DFT results

| Crystal | Space group | System | lab value | Theory | Remark | Calculated band gap [eV] |
|---|---|---|---|---|---|---|
| Cu2CdSiS4 | I-42m | - | Cu2CdSiS4 (Pmn21): band gap 2.52 eV (powder, UV/Vis/NIR diffuse reflectance) | hybrid DFT (HSE06) | - | 2.30 |
| Au4Sb2O5 | Pnna | - | - | hybrid DFT (HSE06) | - | 2.41 |
| orthorhombic CaLaCr₂O₆ (calcium lanthanum chromium oxide) | Pmn2₁ | - | - | hybrid DFT (HSE06) | - | 1.31 |
| diamond cubic Si | - | - | band gap 1.12 eV (adamantine, 300 K) | hybrid DFT (HSE06) | - | 1.14 |
| tetragonal AgBe₂AlTe₄ (silver beryllium aluminum telluride) | I4̄ | - | - | hybrid DFT (HSE06) | - | 2.33 |
| tetragonal TiCo₄Ge₃ (titanium cobalt germanide) | P4/mmm | - | - | DFT (r2SCAN) | - | 0.00 |
| ThCr2Si2-type SmIr₂Si₂ | - | - | - | DFT (r2SCAN) | 4f levels left out | 0.00 |
| hexagonal NaBC | P6₃/mmc | - | - | hybrid DFT (HSE06) | - | 1.81 |
| cubic Sc2O3 | Ia-3 | - | band gap 6.0 eV (cubic) | PBE0 | - | 6.47 |
| NiIn8As7S32 | C2 | - | - | r2SCANh | - | 1.09 |
| scheelite HfGeO₄ | - | start: r²SCAN | - | GW (G0W0 from r2SCAN) | - | 6.86 |
| orthorhombic ordered Cu₂Te₀.₅Se₂.₅ | Pmmn | - | - | hybrid DFT (HSE06) | - | 0.00 |
| tetragonal Sc-Ag-Al compound Sc₄Ag₃Al | P4/mmm | - | - | DFT (r2SCAN) | - | 0.00 |
| triclinic In₃AsSe₆ | P1̄ | - | - | DD-r2SCANH with spin-orbit coupling | - | 1.57 |
| CuPt-ordered Ga2AsP | R3m | - | Ga2AsP (alloy, F-43m): band gap 2.0 eV (300 K) | DFT (r2SCAN) | - | 1.46 |
| orthorhombic CoGeTe | Pbca | - | band gap 0.6 eV (orthorhombic, approximate) | DFT (r2SCAN) | - | 0.25 |
| orthorhombic In₃Te (indium telluride) | Imma | - | - | r2SCAN+rVV10 | - | 0.00 |
| rhombohedral SrAl₂Sb₂O₇ | R32 | - | - | hybrid DFT (HSE06) | - | 4.38 |
| triclinic NiGe₂Te₂O₁₂ | P1̄ | - | - | r2SCAN+U | - | 0.54 |
| 24R-SiC | - | - | band gap 2.73 eV (24R, indirect, exciton energy gap, free-exciton binding energy not added, low temperature, optical absorption and luminescence) | hybrid DFT (HSE06) | - | 2.60 |
| tetragonal Pb₈Zr₄Ti₃SnO₂₄ | I4mm | - | - | r2SCANh | - | 3.43 |
| MgZn15O16 | Cm | - | - | B3LYP | - | 2.94 |
| rhombohedral Ag₂TiTeO₆ | R3 | - | - | hybrid DFT (HSE06) | - | 2.40 |
| Ba4Bi2O | I4/mmm | - | - | r2SCAN+rVV10 | - | 0.85 |
| trigonal SrCu₂GeS₄ | P3₂21 | - | SrCu2GeS4 (trigonal): band gap 2.8 eV | an optimally tuned hybrid with spin-orbit coupling | - | 2.80 |
| monoclinic BiIn₃S₆ (bismuth indium sulfide) | P2₁/m | - | - | hybrid DFT (HSE06) | - | 2.33 |
| Sr15In16SnO40 | P1 | start: r²SCAN | - | GW (G0W0 from r2SCAN) | - | 2.79 |
| Ag16Be7NiGe8S32 | C2 | - | - | r2SCANh | - | 1.94 |
| double perovskite NaLaMgTeO₆ | - | - | - | hybrid DFT (HSE06) | - | 4.85 |
| Sr7Mg16PdP16 | Cm | - | - | r2SCANh | - | 0.57 |
| monoclinic Ag₈Hg₃PdGe₄Te₈S₈ | C2 | - | - | hybrid DFT (HSE06) | - | 0.13 |
| monoclinic Sr-La-Ir compound SrLa₈Ir₄ | C2/m | - | - | DFT (r2SCAN) | - | 0.00 |